DFT results

At the HSE06+D3(BJ) level, monoclinic niobium vanadium selenide (NbVSe4) (space group C2/m) shows a max. atomic spin moment ms of 1.701 μB.
According to HSE06 hybrid DFT, the (100) surface of Cr5NiS8 (space group P-1) (10.1 Å film) (remark: not the ground state) has a max. atomic spin moment ms of 2.943 μB.
At the vdW-DF-cx level, Ba2VO4 (space group P21/c) shows a max. atomic spin moment ms of 0.820 μB.
At the HSE06 hybrid DFT level, perovskite calcium ruthenium trioxide(001) surface (10.6 Å slab) (remark: doubtful: the result may have an error that comes from the set-up or the analysis) shows a max. atomic spin moment ms of 1.311 μB.
At the DFT-LDA level, tetragonal ReOCl4 (space group I4) shows a max. atomic spin moment ms of 0.603 μB.
According to TASK, γ-cupric molybdate has a max. atomic spin moment ms of 0.665 μB.
According to HISS, a (110)-oriented surface of tetragonal titanium vanadium oxide (TiVO4) (space group I41md) (11.4 Å slab) has a max. atomic spin moment ms of 1.548 μB.
At the r2SCAN meta-GGA level, triclinic Cs6Li6Fe6AsS11 (space group P1) shows a max. atomic spin moment ms of 3.396 μB.
According to GAM, tetragonal Tl2MnBr2Cl4 (space group I4/mmm) has a max. atomic spin moment ms of 3.236 μB, a magnetocrystalline anisotropy energy (positive for an easy axis) of -0.082 meV/atom, a MAE per unit volume (positive for easy-axis anisotropy) of -0.510 MJ/m³ and an orbital moment m_orb of the most strongly magnetic element of -0.003 μB.
At the r2SCAN meta-GGA level, monoclinic MgVSiO5 (space group Cc) shows a max. atomic spin moment ms of 0.804 μB.
At the HSE06 hybrid DFT level, orthorhombic zirconium tantalum molybdenum sulfide (ZrTa2MoS8) (space group Pmm2) shows a max. atomic spin moment ms of 0.423 μB.
According to HSE06 hybrid DFT, a neutral Ti vacancy (site 1 of 2) in Cr2Ti2NbN5 (space group I4mm) (50-atom cell) (remark: not the ground state) has a max. atomic spin moment ms of 2.578 μB.
At the r2SCAN+D3(BJ) level, Cu3Nb2O8 (space group P-1) (remark: not the ground state) shows a max. atomic spin moment ms of 0.681 μB. Measurements on it find an ordered moment of 0.69 μB (triclinic, polar helicoidal magnetic phase, powder, for Cu, 1.6 K).
At the r2SCAN+rVV10 level, a neutral indium vacancy (site 2 of 2) in rhombohedral In2Al5P4As3 (space group R3m) (42 atoms per supercell) shows a max. atomic spin moment ms of 0.439 μB.
At the Hartree-Fock level, orthorhombic silver nickel gallium fluoride (AgNi2GaF8) (space group Cmmm) shows a max. atomic spin moment ms of 1.919 μB.
According to Hartree-Fock, orthorhombic GdAlO3 (gadolinium orthoaluminate) (space group Imma) has a max. atomic spin moment ms of 7.005 μB. Experiment gives GdAlO3 (Pnma) an ordered moment of 6.1 μB (for Gd, below 0.83 of the Néel temperature, neutron diffraction).
At the N12 level, a neutral Ba vacancy in BaSrSi (space group F-43m) (24-atom cell) shows a max. atomic spin moment ms of 0.094 μB.
According to r2SCAN meta-GGA, CoPd (space group P3m1) has a max. atomic spin moment ms of 2.175 μB. When Co0.5Pd0.5 (alloy, Fm-3m) is measured, the ordered moment is 1.97 μB (for Co, magnetic diffuse neutron scattering).
At the HSE12 level, a (11-20)-oriented surface of trigonal FeCo6Pd intermetallic (space group P3m1) (3.8 Å slab) shows a max. atomic spin moment ms of 3.240 μB.
At the HSE06 hybrid DFT level, monoclinic strontium rhodium oxide (SrRhO4) (space group C2/c) shows a max. atomic spin moment ms of 1.340 μB.
According to HSE06 hybrid DFT, a neutral molybdenum vacancy in double perovskite LiLa2MoO6 (40 atoms per supercell) (remark: doubtful: two programs disagree under PBEsol) has a max. atomic spin moment ms of 0.782 μB.
At the HSE06 hybrid DFT level, NbSi26C27 (space group F-43m) (remark: doubtful) shows a max. atomic spin moment ms of 0.166 μB.
According to DFT (PBEsol), the (010) surface of NaNiO2 (space group P21/c) (13.5 Å film) has a max. atomic spin moment ms of 1.242 μB.
According to DFT (PBEsol), rhombohedral HoOF (holmium oxide fluoride) (space group R-3m) has a max. atomic spin moment ms of 3.863 μB.
According to HSE12, molybdenum substituting for tin in alpha-tin(II) oxide (1 of 16 replaced) (remark: doubtful: differences from other cells or methods may come from unequal k-meshes, smearings or other settings) has a max. atomic spin moment ms of 2.199 μB.
According to HISS, radium substituting for lanthanum in triclinic barium lanthanum ruthenium oxide (Ba2LaRuO6) (space group P-1) (1 of 4 replaced) (remark: not the ground state; doubtful: differences from other cells or methods may come from unequal k-meshes, smearings or other settings) has a max. atomic spin moment ms of 1.878 μB.
According to HSE06 hybrid DFT, orthorhombic rubidium cobalt nickel sulfide (Rb2Co2NiS4) (space group Fmmm) has a max. atomic spin moment ms of 1.057 μB.
At the HSE06 hybrid DFT level, orthorhombic CrMnSb2O8(010) surface (space group Cmmm) (9.9 Å slab) (remark: not the ground state) shows a max. atomic spin moment ms of 3.540 μB.
According to r2SCAN meta-GGA, manganese substituting for scandium in orthorhombic ScFe2CP (space group Cmcm) (1 of 6 replaced) (remark: doubtful) has a max. atomic spin moment ms of 3.883 μB.
At the r2SCAN meta-GGA level, a (100)-oriented surface of tetragonal cesium gold manganese bromide (Cs2AuMnBr6) (space group I4/mmm) (7.7 Å slab) shows a max. atomic spin moment ms of 3.936 μB.
According to r2SCAN+rVV10, Ca2NiN2 (space group I4/mmm) has a max. atomic spin moment ms of 1.121 μB.
At the HSE06 hybrid DFT level, tetragonal Y3Fe4B4C3 (space group I4/mmm) shows a max. atomic spin moment ms of 2.943 μB.